Simulation summary

When a free-standing (111) film of 10 cation layers cut from monoclinic (P21/c) Hf0.5Zr0.5O2 (Hf and Zr in alternate planes, bare) is calculated with r2SCAN+rVV10 (remark: not checked against measurements; the k-mesh can miss a band edge), the ionisation energy (face with the higher vacuum level) is 7.17 eV, the ionisation energy (face with the lower vacuum level) is 7.13 eV, the electron affinity (face with the higher vacuum level) is 3.03 eV, the electron affinity (face with the lower vacuum level) is 2.98 eV and the calculated band gap (counting any surface states) is 4.15 eV.

When LuOs2Si2 (I4/mmm) is calculated with DFT (r2SCAN), the lattice constant a is 4.144 Å and the lattice constant c is 9.479 Å. In the lab, it shows a = 4.12, c = 9.573 Å.

We ran DFT (r2SCAN) on an In atom (bonded to 5 O; 2.79 Å from the defect) at interstitial H (charge -1; as H on metal; nearest metals Zn at 1.8 Å, In at 1.9 Å, In at 2.8 Å, Ga at 2.8 Å and In at 3.1 Å) in InGaZnO4 (amorphous, low density, 5.24 g/cm³) (remark: not checked against measurements; a learned potential made the glass; usually not the lowest form at this charge; without the cell's charged background, about 0.2 eV higher per unit of positive charge; with the core hole its sign may differ) and found that its initial-state In 1s binding-energy shift (relative to its element's mean in the defect-free film) is 0.02 eV and its initial-state In 1s binding-energy shift (relative to the same atom without the defect) is 0.04 eV.

When the gas-phase DEA reaction GeH2F + e⁻ → GeH2⁻ + F is calculated with ωB97M-V//ωB97X-D3(BJ) (remark: not checked against measurements), the thermochemical threshold energy at 0 K is 3.13 eV.

We ran RPBE on grain-boundary C in fcc Ir, S11 (113)[1-10] symmetric tilt boundary (one segregated atom for every 0.86 nm² of boundary) (remark: the same calculation in r2SCAN missed its lab check) and found that its segregation energy from an interstitial site in bulk Ir (negative if bound) (most stable site) is -0.50 eV.

When the reaction AlHMe2 → AlMe2* + H* (AlHMe2 = hydridodimethylaluminium) on bare Cu(111) (0.88 nm² cell) is calculated with RPBE//r2SCAN+rVV10 (remark: not checked against measurements), the reaction energy (from the separated reactants to the adsorbed products) is -0.70 eV.

We ran ωB97X-D3(BJ) on gaseous CuCl(C2H4)⁻ (doublet, anion of: chloro(ethylene)copper) and found that its Cu-Cl distance is 2.177 Å, its shortest Cu-C distance (center to ligand) is 1.972 Å, its longest Cu-C distance (center to ligand) is 2.523 Å and its C2H4-Cu-Cl angle is 157 degrees.

We ran DFT (r2SCAN) on Hg3 Li1 (P63/mmc, #194) (r2SCAN-relaxed structure) and found that its product ρλ of resistivity and mean free path (constant mean free path, along a) is 15.4 ×10⁻¹⁶ Ω m², its product ρλ of resistivity and mean free path (constant mean free path, along c) is 10.4 ×10⁻¹⁶ Ω m² and its product ρλ of resistivity and mean free path (constant mean free path, from the conductivity's mean over directions) is 13.3 ×10⁻¹⁶ Ω m².

When Ni(CH3CH(CH2)NC(CH3)NCH(CH3)CH3) on the Al/Ni-terminated NiAl(110) surface is calculated with rev-vdW-DF2, the shortest bond from adsorbate Ni to surface Ni is 2.27 Å, the shortest bond from adsorbate Ni to surface Al is 2.35 Å, the shortest bond from adsorbate C to surface Al is 2.11 Å, the shortest bond from adsorbate C to surface Ni is 2.25 Å, the shortest bond from adsorbate N to surface Al is 1.95 Å and the longest C-C bond length within the adsorbate is 1.54 Å.

We ran ωB97X-D3(BJ) on gaseous Ru(PhEt)(dmbd) (name: (2,3-dimethylbutadiene)(ethylbenzene)ruthenium) and found that its shortest Ru-C distance (center to ligand) is 2.118 Å, its longest Ru-C distance (center to ligand) is 2.212 Å and its PhEt-Ru-dmbd angle is 173 degrees.

When dissociative ionization of gaseous GaH3 into GaH2 + H⁺ + 2 e⁻ by electron impact is calculated with B2GP-PLYP-D3(BJ)//ωB97X-D3(BJ) (remark: not checked against measurements), the thermochemical threshold energy at 0 K is 16.93 eV.

We ran r2SCAN + Kubo-Greenwood on PBEsol geometries on randomly placed O atoms on N sites in HfN (Fm-3m) (5.8 per 100 lattice sites, or 12% of the N sites, atoms at rest, averaged over directions) (remark: not checked against measurements) and found that its residual resistivity is 13.8 μΩ cm and its residual resistivity per defect concentration is 2.4 μΩ cm per % of sites.

We ran RPBE//rev-vdW-DF2 on SiH4 on the Si-terminated (111) facet of TiSi2 (C54 structure) after preadsorption of 4.4 CH3CH(CH3)O per nm² (surface cell area 1.36 nm²) (remark: the same calculation in rev-vdW-DF2 missed its lab check on clean surfaces; the surface itself rearranges; the layer rearranges into a lower form than its reference; an adsorbed state may be short-lived; it may split as it lands; the search may have missed a lower arrangement of the layer) and found that its adsorption energy (negative if bound) is 0.07 eV.

We ran B3LYP-D4/C-PCM on the second transition state in the aqueous oxidation of the Si-Si bond of SiHF2-SiH3 (a cluster model of silicon) by H2O2 (3 further explicit waters, etchant at 1 mol/L, multistep oxidation; at this point: Si-O forms, Si-Si breaks, O-O breaks and H transfer) and found that its Si-Si distance (bond to the leaving group) is 2.448 Å and its magnitude of the imaginary frequency is 311 cm-1.

When F solute at an asymmetric Σ75 (3 -4 0)/(2 -11 10) boundary (θ = 52.2°) in BCC Mo (lowest-energy configuration found, 5.37 solute atoms/nm²) is calculated with r2SCAN + Landauer transport (remark: this method missed its lab check on pure metals' clean boundaries; the solute changed the boundary's structure; a lower structure may exist), the specific resistance added to the clean boundary's is 0.28 fΩ m², the specific resistance is 1.22 fΩ m², the mean electron reflection probability (incident from the (3 -4 0) grain) is 59.4 %, the mean electron reflection probability (incident from the (2 -11 10) grain) is 58.7 % and the Landauer conductance per area is 0.4822 ×10¹⁵ S/m².

We ran ωB97M-V//ωB97X-D3(BJ) on gaseous AlClBr2 (name: dibromochloroaluminium) (remark: not checked against measurements) and found that its vertical electron affinity is 0.18 eV, its adiabatic electron affinity is 1.38 eV and its anion vertical detachment energy is 2.56 eV.